hexagonal AlCrMoC [P6_3mc] was studied in MACE-MPA-0 (machine-learned potential), where its cell volume per atom equals 12.2 A^3/atom.
cubic ordered Cs0.75Rb0.25 [Fm-3m] (-2% (111) biaxial strain) was studied in GGA-PBEsol, where its unit-cell edge length a equals 11.64 Å, its density equals 2.041 g/cc, its average nearest-neighbor distance ⟨dNN⟩ equals 5.005 Å, its shortest Cs–neighbor distance in the first coordination shell equals 5.004 Å, its maximum first-shell Cs–neighbour separation r_max equals 5.146 Å and its lattice strain Δd/d0 of the (111) planes equals 0.903 %.
Within LDA, a 2D form of Sc2Te3 (uniaxial ε = +2% along the shortest lattice translation) is found to have an ionization potential (IP) of 5.40 eV.
Within LDA, cubic RbO4Cl [F-43m] is found to have a cell volume per atom of 16.5 A^3/atom. As measured, RbO4Cl (F-43m) has a volume of 18.65 Å³/atom (diffraction).
tetragonal Sn3ZnO4 [P4mm] was studied in LDA, where its calculated bandgap equals 1.18 eV.
orthorhombic ordered Zr0.5Hf0.5O2 [P2_12_12] was studied in MS2, where its average electron effective mass equals 1.38 m0.
Ti4Nb3Al9 [P4/mmm] was studied in GGA-PBEsol, where its mean density of states in a window of roughly ±0.4 eV centred on EF equals 0.632 states/eV per atom.
Within PET-MAD-S 1.6+D3(BJ) (machine-learned potential), trigonal ordered Hf0.5Ti0.5S2 [P-3m1] (under uniaxial strain of +2.4% in the [0001] direction, other dimensions fixed) (remark: without LO-TO splitting) is found to have a top zone-centre optical mode of 373 cm-1.
monoclinic Ni3PdSi4 [Pm] (+1% axial strain in the [001] direction) was studied in GGA-PBEsol, where its calculated bandgap equals 0.00 eV.
Within rigid-ion Morse (force field), SnSi3O8 [P3] (at 1.5 GPa) is found to have a cell volume per atom of 18.1 A^3/atom.
Within MACE-MPA-0 (machine-learned potential), CoSb3 skutterudite (+0.5% axial strain in the [111] direction) is found to have a cell volume per atom of 23.8 A^3/atom. As measured, unstrained CoSb3 (Im-3) has a volume of 23.69 Å³/atom (diffraction).
Within GGA-PBE, Te [Pm-3m] is found to have a mean density of states in a window of roughly ±0.2 eV centred on EF of 0.584 states/eV per atom and an average vF of 15.46 10⁵ m/s.
hexagonal MoWN2Br2 [P-6m2] was studied in PBE+D3(BJ), where its cell volume per atom equals 14.5 A^3/atom.
Within PBE+U, Eu2Ni7In16 [Cmmm] is found to have a unit-cell edge length a of 11.97 Å, a length of lattice vector b of 19.92 Å and a length of lattice vector c of 4.417 Å.
Within vdW-DF-C09, hexagonal TaP [P-6m2] (using the MoP cell parameters) is found to have a mean density of states in a window of roughly ±0.2 eV centred on EF of 0.160 states/eV per atom.
hexagonal BiPt [P6_3/mmc] (using the PtSb cell parameters) was studied in GGA-PBEsol (remark: without LO-TO splitting), where its top zone-centre optical mode equals 191 cm-1.
zinc-blende InP was studied in PBE+D3 (remark: without LO-TO splitting), where its top zone-centre optical mode equals 293 cm-1. Experiment gives it a highest zone-centre phonon of 306.9 cm⁻¹ (zinc blende (B3), confocal micro-Raman).
rhombohedral Sn2CdMgO6 [R3] (biaxially strained by +1% in the (0001) plane, cell otherwise fixed) was studied in HSE06@PBE, where its calculated bandgap equals 3.19 eV.
Within revPBE, Hf2Si2PI [P4mm] (remark: doubtful) is found to have a mean density of states in a window of roughly ±0.2 eV centred on EF of 0.244 states/eV per atom.
Within r²SCAN+D3(BJ), monoclinic ReHf2WS5Se3 [Pm] is found to have an average distance from the Re site to its 6 nearest neighbors of 2.450 Å.
CdZnAsI [P3m1] was studied in PBE+D3(BJ), where its calculated lowest direct band-gap energy E_dir equals 0.211 eV.
orthorhombic FeCo [Cmmm] was studied in EAM (force field), where its energy relative to the P2/c phase equals -3.19 meV atom⁻¹.
cubic Rb2SiF6 was studied in GGA-PBEsol, where its cell volume per atom equals 16.5 A^3/atom.
NaCl-type HoAs (+3% (110) biaxial strain) was studied in PET-OMat-S (machine-learned potential) (remark: not the ground state), where its cell volume per atom equals 25.4 A^3/atom. Experimentally, unstrained HoAs (Fm-3m) has a volume of 24.00 Å³/atom (diffraction).
Within GGA-PBEsol, NaLaMn2O6 [P4/mmm] (-0.8% uniaxial strain along [110]) (remark: not the ground state) is found to have a maximum local spin moment of 2.623 Bohr magnetons, an energy relative to the unstrained structure of 0.634 meV atom⁻¹ and a stress along the uniaxial loading direction (positive for tension) of -2.181 GPa.
monoclinic Mo2WTa [P2/m] (-2% (001) biaxial strain) was studied in revPBE, where its mean density of states in a window of roughly ±0.2 eV centred on EF equals 0.432 states/eV per atom, its average vF equals 7.256 10⁵ m/s, its energy relative to the unstrained structure equals 18.09 meV atom⁻¹ and its average in-plane normal stress (+ tensile, − compressive) equals -8.767 GPa.
TaNb2AsO10 [Pm] was studied in revTPSS, where its average electron effective mass equals 1.18 m0.
rhombohedral AlIn2Sc2N5 [R3m] was studied in rev-vdW-DF2 (remark: doubtful: it includes the strain energy of another functional's geometry), where its formation energy per atom equals -1.02 eV per atom.
tetragonal SnZnAs2 [I-42d] (using the ZnSnSb2 cell parameters) was studied in GGA-PBEsol, where its average nearest-neighbor distance ⟨dNN⟩ equals 2.693 Å and its average distance from the As site to its 4 nearest neighbors equals 2.724 Å.
TaN [P63/mmc] was studied in PET-OMAD-S (machine-learned potential), where its lowest Γ-point phonon frequency excluding acoustic modes (imaginary reported as negative) equals 134.2 cm-1.
orthorhombic NiPdCoFe [Pmmm] (-2% axial strain in the [100] direction) was studied in GGA-PBEsol, where its maximum first-shell Fe–neighbour separation r_max equals 2.593 Å and its average transverse strain equals 0.817 %.
Within RPBE+D3(BJ), Ga2AlAs3 [P3m1] (-2.25% biaxial strain in the (0001) plane, other dimensions held) is found to have a calculated lowest direct band-gap energy E_dir of 1.082 eV.